Simulation summary

Crystal & Space group & Case & Theory & Remark & Result & experiment \\
\hline
SrK$_{3}$ & Pm-3m & - & DFT-PBEsol & - & K$_{0}$ 5 GPa & - \\
MgCd2SeTe2 & P3m1 & -0.8% uniaxial strain along [1-100] & BLYP & - & V/N 35.0 Å3/atom & - \\
Sn$_{2}$NiCu$_{4}$Ag & Pm & - & DFT-PBEsol & - & N(E) within ~0.2 eV of E$_{F}$ 0.342 states/eV per atom & - \\
Pd1 Sn4 Y2 Zn1 & P4/mmm & on the lattice of Y2PdCdSn4 & DFT (LDA) & - & N(E) within ~0.2 eV of E$_{F}$ 0.442 states/eV per atom & - \\
O3-NaCoO2 & R-3m & - & PBE+U & - & lowest Γ-point phonon frequency excluding acoustic modes (imaginary reported as negative) 204.8 cm^-1 & - \\
Cu$_{4}$KSe$_{3}$ & P4/mmm & [100] axis strained uniaxially by +2.4% & DFT-PBEsol & - & V/N 19.0 Å3/atom & - \\
Ta$_{3}$HfC$_{4}$ & C2/m & - & RPBE & doubtful: it includes the strain energy of another functional's geometry & formation energy from the elements -0.75 eV per atom & - \\
ordered MoS$_{0.5}$Se$_{1.5}$ & P-6m2 & - & PBE+D3(BJ) & - & formation energy from the elements -0.75 eV per atom & - \\
SnSiS4 & P2 & - & PBE+D3(BJ) & doubtful & orientationally averaged effective hole mass (harmonic average) 1.643 m0 & - \\
TiZr$_{2}$Hf$_{2}$N$_{5}$ & R-3m & - & DFT-PBEsol & - & a 3.160 Å; cell parameter along the c axis 38.66 Å; density 9.795 g/cm3; ⟨d$_{NN}$⟩ 2.219 Å; shortest N–neighbor distance in the first coordination shell 2.180 Å; maximum distance from N to its first-shell neighbors 2.293 Å & - \\
ZnIrLi$_{2}$ & F-43m & - & PET-OMAD-S (machine-learned potential) & - & lowest Γ-point phonon frequency excluding acoustic modes (imaginary reported as negative) 170.4 cm^-1 & - \\
MgAgZn2 & Fm-3m & - & DFT-PBE & - & calculated bandgap energy 0.00 eV & - \\
AlIn$_{2}$ScO$_{6}$ & R3 & - & DFT (LDA) & doubtful: it includes the strain energy of another functional's geometry & formation energy from the elements -2.77 eV per atom & - \\
vacancy-ordered double perovskite SnCs$_{2}$Cl$_{6}$ & - & [001] axis strained uniaxially by +0.8% & DFT-PBEsol & - & density 3.570 g/cm3; ⟨d$_{NN}$⟩ 2.718 Å; shortest Cl–neighbor distance in the first coordination shell 2.450 Å; maximum distance from Cl to its first-shell neighbors 2.453 Å; ⟨ε$_{⊥}$⟩ -0.233 % & - \\
AlYB$_{2}$N$_{4}$ & Pm & - & DFT-PBE & doubtful & orientationally averaged effective hole mass (harmonic average) 1.399 m0 & - \\
TiZrSr$_{2}$O$_{6}$ & Amm2 & - & DFT-PBEsol & without LO-TO splitting & maximum zone-center phonon frequency (no LO-TO splitting) 768 cm^-1 & - \\
AuI & - & two-dimensional crystal & DFT (LDA) & doubtful: it relaxed to a cell whose proportions differ from the given one's by over 8% & CBM depth below vacuum 3.35 eV & - \\
Pd & Fm-3m & - & PET-OMAD-S (machine-learned potential) & - & K$_{0}$ 206 GPa & bulk modulus 195 GPa \\
wurtzite BN & - & - & PW91 & - & V/N 6.0 Å3/atom & BN (F-43m): volume 5.91 Å³/atom (diffraction) \\
TaSiC$_{2}$ & P3m1 & - & PET-MAD-S 1.6 (machine-learned potential) & without LO-TO splitting & maximum zone-center phonon frequency (no LO-TO splitting) 836 cm^-1 & - \\
hexagonal FeGe & P6/mmm & without spin polarization & DFT-PBEsol & doubtful & N(E) within ~0.4 eV of E$_{F}$ 1.534 states/eV per atom & - \\
ZrSiO$_{4}$ & F-43m & - & DFT-PBE & - & density 2.135 g/cm3; ⟨d$_{NN}$⟩ 1.689 Å & ZrSiO4 (zircon, I41/amd): density 4.7 g/cm³ (298 K) \\
InScYN$_{3}$ & Pm & - & MACE-MPA-0 (machine-learned potential) & without LO-TO splitting & maximum zone-center phonon frequency (no LO-TO splitting) 575 cm^-1 & - \\
rock-salt CdTe & - & (001) plane strained biaxially by +0.5% & DFT (LDA) & doubtful: it includes the strain energy of another functional's geometry & total energy per atom referenced to zero strain 2.224 meV per atom & - \\